Simulation summary

| compound | symmetry | system | experiment | theory | theoretical energy band gap [eV] |
|---|---|---|---|---|---|
| ZnSb3O8 | Immm | - | - | r²SCAN | 0.00 |
| tetragonal PtS | - | - | band gap = 0.64 eV (thermal gap) | r²SCAN | 0.62 |
| IrAlSi₆ | R-3 | - | - | HSE06 | 0.91 |
| Pb₄Lu₂O₇ | Iba2 | - | - | r²SCAN | 2.79 |
| Ba₂SiSb₄ | P-1 | - | - | HSE06 | 0.00 |
| BaRhSiH | P4/nmm | - | - | r²SCAN | 0.00 |
| Cs2HgCd2Te3S | C2 | no spin | - | r²SCAN | 1.81 |
| double perovskite Sr₂YBiO₆ | - | - | - | an optimally tuned hybrid with spin-orbit coupling | 4.45 |
| FeSi-type RuGe | - | - | band gap = 0.15 eV (B20 cubic, ceramic, electrical resistivity) | r²SCAN | 0.18 |
| TiSnF6 | P1 | - | - | DD-r2SCANH with spin-orbit coupling | 5.93 |
| Ti₄SiC₂O | P6₃/mmc | - | - | r²SCAN | 0.00 |
| GdLuO₃ | R3c | - | - | HSE06 | 5.75 |
| TaNbO5 | Cc | - | - | r²SCAN | 3.29 |
| Cs2HgGe | Cmcm | - | - | HSE06 | 0.62 |
| (NO)(PF₆) | Pa-3 | - | - | r2SCAN+rVV10 | 2.83 |
| AgInTeSe | I2₁2₁2₁ | - | - | r2SCAN+rVV10 | 0.46 |